{"compound": "Si5Sn", "space_group": "P2/m, no. 10", "method": "GFN1-xTB (tight binding)", "G_VRH [GPa]": 37.96, "polycrystalline Young's modulus (Hill) [GPa]": 98.10, "ν_H": 0.292, "Vickers hardness H_V from an empirical formula [GPa]": 5.731, "v_L (polycrystal) [km/s]": 6.487, "transverse wave speed c_T in a polycrystalline solid [km/s]": 3.514}
{"compound": "Sb2Se3", "system": "atomically thin sheet", "method": "HSE06@PBE", "calculated smallest direct gap [eV]": 1.298}
{"compound": "HfPtS2Te2", "space_group": "Cm, no. 8", "method": "PET-MAD-S 1.6 (machine-learned potential)", "compression modulus [GPa]": 36}
{"compound": "Co2PtGe", "space_group": "Fm-3m", "method": "GGA-PBEsol", "near-Fermi-level density of states (DOS, window half-width ≈ 0.2 eV) [states/eV per atom]": 1.223, "mean Fermi velocity ⟨v_F⟩ [10⁵ m/s]": 2.458, "spin polarization P close to the Fermi level [%]": -60.03, "maximum site-projected spin moment [Bohr magnetons]": 1.207}
{"compound": "Cd2O4Sn", "space_group": "Pbam, no. 55", "method": "GGA-PBEsol", "calculated bandgap [eV]": 0.44}
{"compound": "HfN7Ti6", "space_group": "I4/mmm, no. 139", "system": "-2% (001) biaxial strain", "method": "GFN1-xTB (tight binding)", "cell volume per atom [Å³/atom]": 9.1}
{"compound": "PdNi", "space_group": "R-3m", "system": "-2% biaxial strain in the (0001) plane", "method": "MEAM (force field)", "energy relative to the unstrained structure [meV per atom]": 12.55, "average in-plane stress (σ_xx + σ_yy)/2 (tensile > 0) [GPa]": -8.119}
{"compound": "GaLi3PbTe4", "space_group": "P-43m, no. 215", "method": "GW (G₀W₀@PBE)", "calculated bandgap [eV]": 0.93}
{"compound": "GaMnNi2", "space_group": "Fm-3m, no. 225", "experimental value": "C11 136 GPa (ultrasonic velocities at room temperature), C12 92 GPa (L2_1 austenite, single crystal, 300 K, near-stoichiometric, ultrasound), C44 103 GPa (L2_1 austenite, single crystal, 300 K, near-stoichiometric, ultrasound)", "method": "PET-OMat-S (machine-learned potential)", "elastic stiffness coefficient c11 [GPa]": 148.3, "elastic stiffness coefficient c12 [GPa]": 165.4, "elastic stiffness coefficient c44 [GPa]": 114.3}
{"compound": "GeNi3PdSi3", "space_group": "Pm, no. 6", "method": "PET-OMat-S (machine-learned potential)", "remark": "without LO-TO splitting", "highest phonon wavenumber at q = 0 (without LO–TO splitting) [cm^-1]": 395}
{"compound": "Ge4Se3Te", "space_group": "Pm, no. 6", "system": "-2.4% (001) biaxial strain", "method": "LDA", "remark": "doubtful: it relaxed to a cell whose proportions differ from the given one's by over 8%", "energy relative to the unstrained structure [meV per atom]": 9.122, "average in-plane stress (σ_xx + σ_yy)/2 (tensile > 0) [GPa]": -2.678}
{"compound": "matlockite (ClFPb)", "experimental value": "volume 20.31 Å³/atom (diffraction)", "method": "revPBE+D3(BJ)", "cell volume per atom [Å³/atom]": 20.9}
{"compound": "F6LaSc", "space_group": "P-3m1, no. 164", "method": "WC", "cell volume per atom [Å³/atom]": 14.7}
{"compound": "Pb5SeTe4", "space_group": "R-3m, no. 166", "system": "-3% uniaxial deformation along [11-20]", "method": "MACE-MPA-0 (machine-learned potential)", "cell volume per atom [Å³/atom]": 34.0}
{"compound": "CdZn2O3", "space_group": "Cmc21", "method": "PET-MAD-S 1.6 (machine-learned potential)", "cell volume per atom [Å³/atom]": 13.1}
{"compound": "Cu6SnGe", "space_group": "Pmm2", "method": "GGA-PBEsol", "mass per unit volume [g/cm^3]": 9.092, "avg. NN distance r_NN [Å]": 2.578, "lattice parameter a [Å]": 4.202, "unit-cell parameter b [Å]": 5.438, "c-axis length [Å]": 4.576, "avg. NN distance at the Ge site (12 neighbors) [Å]": 2.620}
{"compound": "TiSn3S3Se5", "space_group": "P3m1", "system": "+1% biaxial strain in the (0001) plane", "method": "PBE+D3(BJ)", "lattice parameter a [Å]": 3.744, "c-axis length [Å]": 23.37, "mass per unit volume [g/cm^3]": 5.239, "avg. NN distance r_NN [Å]": 2.626, "shortest Sn–X distance (X in the first shell) [Å]": 2.608, "largest Sn–ligand distance in the first coordination shell [Å]": 2.703}
{"compound": "LaPt5", "space_group": "P6/mmm, no. 191", "system": "+0.8% uniaxial deformation along [1-100]", "method": "GGA-PBEsol", "remark": "doubtful", "near-Fermi-level density of states (DOS, window half-width ≈ 0.2 eV) [states/eV per atom]": 0.726}
{"compound": "Al2NiRu", "space_group": "Cmmm, no. 65", "system": "+1% uniaxial deformation along [100]", "method": "GGA-PBEsol", "near-Fermi-level density of states (DOS, window half-width ≈ 0.2 eV) [states/eV per atom]": 0.242, "energy relative to the unstrained structure [meV per atom]": 0.934, "uniaxial stress (tension positive) [GPa]": 2.523}
{"compound": "As2Ga4PSb", "space_group": "Amm2, no. 38", "method": "GGA-PBE", "mass per unit volume [g/cm^3]": 4.921, "avg. NN distance r_NN [Å]": 2.464, "lattice parameter a [Å]": 4.107, "unit-cell parameter b [Å]": 8.226, "c-axis length [Å]": 11.62, "avg. NN distance at the Ga site (4 neighbors) [Å]": 2.518}
{"compound": "willemite-II N4Si3", "space_group": "I-43d, no. 220", "system": "at a pressure of 2 GPa", "experimental value": "N4Si3 (amorphous) at ambient pressure: static permittivity 7.5 (298 K)", "method": "GGA-PBEsol", "static dielectric constant": 9.5}
{"compound": "CoNi2Si6", "space_group": "Immm, no. 71", "system": "-1% uniaxial deformation along [010]", "method": "r²SCAN", "largest Co–ligand distance in the first coordination shell [Å]": 2.303, "⟨ε_⊥⟩ [%]": 0.388}
{"compound": "MoTe2", "system": "atomically thin sheet", "method": "HSE06@PBE", "CBM depth below vacuum [eV]": 3.40}
{"compound": "Si2Sn3", "space_group": "R3m, no. 160", "method": "MACE-MPA-0 (machine-learned potential)", "cell volume per atom [Å³/atom]": 28.8}
{"compound": "Hf2O9SnSr3", "space_group": "P-3m1, no. 164", "method": "GLLB-SC", "calculated bandgap [eV]": 7.50}
{"compound": "Mg5Se4Te", "space_group": "Imm2, no. 44", "method": "PET-OMAD-S (machine-learned potential)", "G_VRH [GPa]": 12.82, "polycrystalline Young's modulus (Hill) [GPa]": 35.01, "ν_H": 0.365, "v_L (polycrystal) [km/s]": 4.205, "transverse wave speed c_T in a polycrystalline solid [km/s]": 1.936, "Debye temperature derived from elastic moduli [K]": 215.3}
{"compound": "F6KMg2Rb", "space_group": "P4/mmm, no. 123", "system": "-0.8% (001) biaxial strain", "method": "GGA-PBEsol", "energy relative to the unstrained structure [meV per atom]": 1.120, "average in-plane stress (σ_xx + σ_yy)/2 (tensile > 0) [GPa]": -1.265}
{"compound": "W3MoS8", "space_group": "P-6m2", "system": "+2.4% uniaxial strain along [0001], other dimensions held", "method": "PBE+D3(BJ)", "static dielectric constant": 11.5}
{"compound": "O8SiSnZr2", "space_group": "Cmm2, no. 35", "method": "rigid-ion Morse (force field)", "compression modulus [GPa]": 255}
{"compound": "Sn5Si7", "space_group": "Cm", "method": "GGA-PBE", "calculated smallest direct gap [eV]": 0.353}
{"compound": "CoNiO4", "system": "atomically thin sheet", "method": "LDA", "magnetization M [μB per atom]": 0.16}
{"compound": "Ti5NiBSi2", "space_group": "Amm2", "system": "-1% biaxial strain in the (001) plane", "method": "CHGNet 0.3.0 (machine-learned potential)", "cell volume per atom [Å³/atom]": 13.8}